First-principles data

DFT (r2SCAN) gives InLi₂RbCl₆ (space group R-3) a heat of formation of -1.87 eV per atom.

DFT (PBEsol) predicts that Co₇Rh₃(110) surface (space group Amm2) (thickness t = 3.9 Å) has a density of states N(E) averaged over approximately E_F ± 0.2 eV of 1.183 states/eV per atom, a spin polarisation in the vicinity of the Fermi level of -50.45 % and a highest spin moment of any atom of 2.026 μ_B.

DFT (LDA) gives HfTiMoCu (space group P4mm) (remark: doubtful: it includes the strain energy of another functional's geometry) a heat of formation of -0.12 eV per atom.

SevenNet-l3i5 (machine-learned potential) predicts that a neutral lead vacancy (site 1 of 6) in ordered Pb₃CdSe₀.₅Te₃.₅ (space group Pm) (32-atom supercell, elemental reference states) has a defect formation energy of 1.08 eV.

DFT (r2SCAN) predicts that a cobalt dopant on a rhodium site in RhInF₆ (space group R-3) (sublattice concentration 1/4) has a total magnetization of the cell of 4 μ_B and a highest spin moment of any atom of 3.145 μ_B.

hybrid DFT (HSE06) gives WNbC₂ (space group Imm2) a density of states N(E) averaged over approximately E_F ± 0.4 eV of 0.429 states/eV per atom.

hybrid DFT (HSE06) gives Sn substituting for Cu in Cu2CdSiS4 (space group Pmn21) (1 in 8) (remark: doubtful: it includes the strain energy of another functional's geometry) a substitutional energy of 3.06 eV.

DFT (PBEsol) gives ordered Ga₀.₇₅Al₀.₂₅P₀.₅As₀.₅ (space group Fmm2) a volume of 21.4 A^3/atom.

hybrid DFT (HSE06) gives a neutral Th-on-In antisite in ThPtIn (space group P-62m) (27-atom cell) a density of states N(E) averaged over approximately E_F ± 0.4 eV of 0.412 states/eV per atom.

hybrid DFT (HSE06) gives ZnAuNi₂ (space group P4/mmm) (remark: doubtful: the cell isn't fully relaxed) a magnetic moment of 0.25 μB per atom.

DFT (r2SCAN) predicts that Cd₃S₂Te(11-20) surface (space group P3m1) (thickness t = 4.3 Å) has an electron affinity χ of 3.52 eV.

rVV10 gives a cobalt dopant on a nickel site in NiS₆F₂ (space group C2/m) (sublattice concentration 1/4) (remark: not the ground state) a total magnetization of the cell of 9 μ_B and a highest spin moment of any atom of 2.519 μ_B.

hybrid DFT (HSE06) predicts that Ga₂CoRu(110) surface (space group Fm-3m) (thickness t = 10.3 Å) has an E_vac − E_F of 4.65 eV.

DFT (r2SCAN) gives a neutral tellurium vacancy in GaCu₂AuTe₄ (space group I-42m) (32-atom supercell, elemental reference states) a defect formation energy of 1.72 eV.

HSEsol gives a sheet of BaSeS (space group Cmcm) (1 layer) an electron affinity χ of 3.14 eV.

r²SCAN+D3(BJ)-ATM+SOC predicts that Al₂Sc₂La(100) surface (space group P4/mbm) (thickness t = 12.8 Å) has an E_vac − E_F of 3.97 eV.

DFT (r2SCAN) predicts that a palladium dopant on a cobalt site (next to 10 Co and 2 Fe) in Co₅Fe (space group P-62m) (sublattice concentration 1/30) has a density of states N(E) averaged over approximately E_F ± 0.4 eV of 0.918 states/eV per atom, a spin polarisation in the vicinity of the Fermi level of -72.78 %, a total magnetization of the cell of 65.29 μ_B and a highest spin moment of any atom of 2.751 μ_B.

PBEsol+SOC predicts that Ir₂MnHf (space group Fm-3m) has a density of states N(E) averaged over approximately E_F ± 0.2 eV of 0.263 states/eV per atom, a highest spin moment of any atom of 3.810 μ_B and a maximum absolute local orbital moment of 0.055 μ_B.

DFT (PBEsol) predicts that YMn2GeSi (space group I4mm) has a heat of formation of -0.60 eV per atom.

vdW-DF-C09 predicts that Bi₄Y₃La₂Sb (space group Imm2) has a calculated E_gap of 0.00 eV.

hybrid DFT (HSE06) predicts that a neutral antimony vacancy (next to 2 Al and 2 Ga) in Al₃Ga₄Sb₇ (space group R3) (28-atom supercell, elemental reference states) (remark: doubtful: it includes the strain energy of another functional's geometry) has a defect formation energy of 3.81 eV.

MACE-MPA-0 (machine-learned potential) gives Fe2Rh4Pt3 (space group C2/m) (remark: not the ground state) a volume of 14.3 A^3/atom.

TM predicts that GaZn₂Rh(010) surface (space group P2₁/m) (thickness t = 8.3 Å) has a density of states N(E) averaged over approximately E_F ± 0.2 eV of 0.472 states/eV per atom.

DFT (r2SCAN) predicts that Ta₄CN(010) surface (space group C2/m) (thickness t = 4.6 Å) has a surface energy of 3.27 J/m².

hybrid DFT (HSE06) gives the (001) surface of BaH4O2Br2 (space group C2/c) (3.8 Å film) a calculated min. direct gap of 5.394 eV.

HISS predicts that IrZr₃(101) surface (space group I-42m) (thickness t = 12.5 Å) has a calculated E_gap of 0.00 eV. Measurements on bulk IrZr3 (I-42m) find a band gap of 0 eV (a metal, no gap).

DFT (r2SCAN) gives Zn substituting for In (next to 2 As and 2 P) in In3Ga3PAs5 (space group Pm) (1 in 6) a substitutional energy of 0.64 eV.

DFT (PBEsol) gives CuCaO₂ (space group Cmmm) a density of states N(E) averaged over approximately E_F ± 0.4 eV of 0.337 states/eV per atom.

GW (G0W0@PBE) gives GaTlSe₂(100) surface (space group I4/mcm) (thickness t = 8.0 Å) a calculated E_gap of 2.02 eV. When bulk GaTlSe2 (C2/c) is measured, the band gap is 1.93 eV.

DFT (PBEsol) gives the (110) surface of Ni4CuAl3 (space group P4/mmm) (8.1 Å film) a calculated E_gap of 0.00 eV.

DFT (r2SCAN) gives L12 AgPt₃(311) surface (thickness t = 7.1 Å) a calculated E_gap of 0.00 eV.

mBEEF predicts that Zr4Sn8S11ClSe12 (space group P3m1) has a calculated occupied-unoccupied gap of 0.000 eV.